PET-OMAD-S (machine-learned potential) predicts that NiZr₂ [I4/mcm] (at 4 GPa) has an average volume per atom of 17.1 Å³/atom. When NiZr2 (I4/mcm) at ambient pressure is measured, the volume is 18.32 Å³/atom (diffraction). PET-MAD-S 1.6 (machine-learned potential) gives InO₃Sc [R3c] (+2.4% biaxial strain parallel to (0001), zero out-of-plane strain) an energy relative to the unstrained structure of 19.00 meV/atom and a ⟨σ∥⟩ (tension positive) of 9.916 GPa. PET-OMat-S (machine-learned potential) predicts that fluorite TiO2 [Fm-3m] has a bulk modulus B0 of 244 GPa. Experimentally, TiO2 (P42/mnm) has a bulk modulus of 213 GPa (Hill average of measured elastic constants). DFT (PBE) predicts that B₄MnTa [Pmmm] has a heat of formation of -0.44 eV per atom. DFT (PBE) gives Se₁₀Ta₃V [Pmm2] a heat of formation of -0.34 eV per atom. vdW-DF-cx gives GaGe₂SbTe₅ [P3m1] (-1.5% biaxial strain parallel to (0001), zero out-of-plane strain) a calculated electronic band gap of 0.00 eV. DFT-LDA predicts that zirconium monosilicide (ZrSi) [Cmmm] has a mean density of states in a window of roughly ±0.2 eV centred on EF of 0.460 states/eV per atom and an average band velocity magnitude at EF of 4.875 10⁵ m/s. SevenNet-0 (machine-learned potential) predicts that AuNi₅Zn₆ [Pmmm] (+3% (100) biaxial strain) (remark: doubtful: it relaxed to a cell whose proportions differ from the given one's by over 8%) has an energy relative to the unstrained structure of 0.143 meV/atom and a ⟨σ∥⟩ (tension positive) of -0.217 GPa.